First-principles data

GaScO$_3$ [Pnma] was studied in MACE-MPA-0 (machine-learned potential), where its ΔE$_f$ equals -2.79 eV/atom. Within PBEsol, akimotoite (magnesium metasilicate) (at 2.5 GPa) (remark: doubtful) is found to have a m$_h$* (harmonic average over directions) of 2.179 m_e. Within PBE+rVV10L, δ-hafnium nitride (+2.25% biaxial strain in the (001) plane) is found to have a lowest zone-center optical phonon frequency (negative if imaginary) of 432.1 cm-1. Sn$_2$GeTe$_3$ [P$\bar{3}$m1] (+2.4% uniaxial strain along [1-100], other dimensions held) was studied in PBE, where its mean NN distance equals 3.121 Å, its minimum first-shell distance around Te equals 3.050 Å and its longest Te–X distance (X = first-shell neighbor) equals 3.230 Å. CdSeO4 [Cmcm] (+2.25% uniaxial strain along [100], other dimensions held) was studied in r²SCAN, where its E$_{strain}$ equals 3.069 meV atom⁻¹ and its axial stress under uniaxial loading (tensile positive) equals 2.959 GPa. As measured, SiO2 (quartz, P3121) at ambient pressure has a static permittivity of 4.5 (approximate). Within PBE, alpha-quartz SiO2 [P3221] (at 1.5 GPa) is found to have an ε$_s$ of 4.7. Within HSE06, a sheet of BiSb$_3$S$_6$ (-0.8% biaxial strain in its plane) is found to have an E$_{vac}$ − E$_{CBM}$ of 4.75 eV. Within AM05, Fe4CoPt5 [P4/mmm] (remark: doubtful: it includes the strain energy of another functional's geometry) is found to have a ΔE$_f$ of -0.18 eV/atom. Experiment gives SrSnF4 (P4/nmm) a = 4.175, c = 11.448 Å (tetragonal). SrSnF4 [P4/nmm] was studied in rev-vdW-DF2, where its ρ equals 4.907 g/cm^3, its mean NN distance equals 2.280 Å, its unit-cell parameter a equals 4.314 Å, its length of lattice vector c equals 10.27 Å and its Sr-site bond length averaged over the 4 nearest neighbours equals 2.483 Å. Within rSCAN, Hf4TiC2N3 [R3m] (-0.75% uniaxial strain along [0001]) is found to have a DOS within ~0.2 eV of E$_F$ of 0.243 states/eV per atom. Within PET-OMat-S (machine-learned potential), NbZrCN [P3m1] (remark: without LO-TO splitting) is found to have a highest phonon wavenumber at q = 0 (without LO–TO splitting) of 684 cm-1. NbBiLi$_2$O$_6$ [R$\bar{3}$] (at 2 GPa) was studied in AM05, where its calculated band gap equals 1.34 eV. Within PBEsol, InGa2N3 [I-4m2] (remark: without LO-TO splitting) is found to have a highest phonon wavenumber at q = 0 (without LO–TO splitting) of 643 cm-1. Within PET-OMat-S (machine-learned potential), Ta$_4$Ru [I4/mmm] (at 3 GPa) is found to have a mean atomic volume of 17.1 Å3/atom. NbScC$_2$ [R$\bar{3}$m] (-3% biaxial strain in the (11-20) plane) was studied in PET-OMat-S (machine-learned potential), where its E$_{strain}$ equals 33.87 meV atom⁻¹ and its mean in-plane normal stress in the tension-positive convention equals -15.90 GPa. In the lab, BN (P63/mmc) shows a volume of 9.04 Å³/atom (diffraction). h-BN [P63/mmc] was studied in PBE+rVV10L, where its mean atomic volume equals 9.4 Å3/atom. trigonal tellurium [P3$_1$21] (-2% biaxial strain in the (0001) plane) was studied in PBE+D3(BJ), where its E$_{strain}$ equals 3.900 meV atom⁻¹. In experiments on unstrained LaAlO3 (perovskite), the band gap is 5.6 eV (d-state bandgap). cubic lanthanum aluminate [Pm$\bar{3}$m] (+0.8% uniaxial strain along [111]) was studied in HSE06@PBE, where its calculated band gap equals 5.13 eV. TaNb$_2$VO$_8$ [Cmm2] (-1.5% biaxial strain in the (001) plane) was studied in PBEsol, where its magnetization M equals 0.28 μB/atom. SnSiGe [Cm] (-0.8% biaxial strain in the (100) plane) was studied in PBE, where its E$_{strain}$ equals 1.357 meV atom⁻¹ and its mean in-plane normal stress in the tension-positive convention equals -1.038 GPa. Within PBEsol, Ir$_5$B$_4$ [P6$_3$/mmc] (+3% biaxial strain in the (0001) plane, other dimensions held) (remark: doubtful) is found to have an E$_{strain}$ of 42.13 meV atom⁻¹. Within WC, Cu2SnS3 [Cc] (+2.4% biaxial strain in the (001) plane) is found to have an E$_{strain}$ of 9.491 meV atom⁻¹ and a mean in-plane normal stress in the tension-positive convention of 3.118 GPa. Experiment gives unstrained AlN (wurtzite, P63mc) a static permittivity of 8.8. Within r²SCAN+D3(BJ), 2H-aluminum nitride (-1.6% biaxial strain in the (10-10) plane) is found to have an ε$_s$ of 7.9. Ga2PSb [R3m] (on the lattice of In2PSb) was studied in PBE, where its DOS within ~0.2 eV of E$_F$ equals 0.114 states/eV per atom.